Computed values

When orthorhombic Mg$_3$CdN$_2$I$_2$ [Cmm2] (under uniaxial strain of +0.8% in the [010] direction) is calculated with HSE06@PBE (remark: doubtful: the step to a band edge, which was taken from another method's bands, may not hold here), the calculated smallest direct gap is 1.781 eV.
We ran PET-MAD-S 1.6+D3(BJ) (machine-learned potential) on 2H-WSe$_2$ ((0001) plane strained biaxially by -2.25%, remaining dimensions unchanged) and found that its lowest optical phonon at the zone centre (negative if imaginary) is 23.11 cm⁻¹.
When Ta5NbV2C8 [P2/m] (+1.5% uniaxial strain along [100], other dimensions held) is calculated with PET-MAD-S 1.6 (machine-learned potential), the energy relative to the unstrained cell is 3.209 meV/atom and the uniaxial stress, positive in tension is 6.388 GPa.
When rhombohedral InGa$_6$As$_7$ [R3m] is calculated with DFT-PBEsol, the lattice constant a is 4.046 Å, the lattice constant c is 69.50 Å, the density is 5.347 g/cm³, the mean distance to the nearest neighbour is 2.460 Å, the shortest distance from In to its first shell of neighbours is 2.558 Å and the longest distance from In to its first shell of neighbours is 2.626 Å.
In the lab, ThSi (Pnma) shows a formation enthalpy of -128 kJ/mol (orthorhombic, 298 K). When ThSi [Pnma] is calculated with r2SCAN+SOC, the formation energy is -0.74 eV per atom.
Measurements on unstrained BaTiO3 (Amm2) find a highest zone-centre phonon of 532 cm⁻¹ (Raman scattering). We ran DFT-PBEsol on orthorhombic BaTiO$_3$ ((001) in-plane biaxial strain of +1%) (remark: without LO-TO splitting) and found that its highest zone-center phonon frequency is 505 cm⁻¹.
We ran PBE+D3(BJ) on hexagonal molybdenum rhenium sulfide Mo3ReS8 [P-6m2, #187] and found that its net magnetic moment is 0.02 μB per atom.
In the lab, ZnS (F-43m) shows a bulk modulus of 77.6 GPa (zincblende). When zinc blende ZnS [F$\bar{4}$3m] is calculated with Stillinger-Weber (force field), the bulk modulus is 79 GPa.
Experiment gives CrSi2 (P6422) a smallest direct gap of 0.67 eV (optical absorption). We ran DFT-HSE06 on C40 CrSi$_2$ and found that its calculated smallest direct gap is 1.458 eV.
We ran PET-MAD-S 1.6 (machine-learned potential) on trigonal YScAlN$_3$ [P3m1] and found that its formation energy is -1.74 eV per atom.
We ran HSE06@PBE on KNO3 phase IV [Pnma] (+2% biaxial strain in the (001) plane) and found that its calculated smallest direct gap is 5.052 eV.
We ran MACE-MPA-0 (machine-learned potential) on cubic NiAu$_2$Sn [F$\bar{4}$3m] (remark: without LO-TO splitting) and found that its highest zone-center phonon frequency is 129 cm⁻¹.
When CaZnO2 [R-3m] (R3m order with 50% unlike pairs) is calculated with rigid-ion Morse (force field), the energy relative to the R-3m order with 25% unlike pairs is 3.546 meV/atom.
We ran MACE-MPA-0 (machine-learned potential) on cubic TiSi [Fm$\bar{3}$m] and found that its bulk modulus is 114 GPa.
When monoclinic Cu$_2$InScO$_4$ [P2/m] is calculated with DFT-PBE (remark: doubtful), the hole mass (harmonic mean over directions) is 3.312 m_e.
We ran SevenNet-l3i5 (machine-learned potential) on BaSc4Si3 [P4/mmm] and found that its lowest optical phonon at the zone centre (negative if imaginary) is 65.77 cm⁻¹.